Simulation summary

| Formula | Symmetry | System | Method | Result | measured |
|---|---|---|---|---|---|
| Cu2Ag7 | C2/m, #12 | B_i⁰ center, Cu-rich case, periodic cell with 36 atoms | r2SCAN+D3(BJ)-ATM | formation energy 1.60 eV | - |
| In2S3 (indium(III) sulfide) | Cmc2_1, #36 | - | r2SCAN+D3(BJ) | computed band gap 1.75 eV | In2S3 (beta, tetragonal, I41/amd): band gap = 2.0 eV (single crystal, optical absorption) |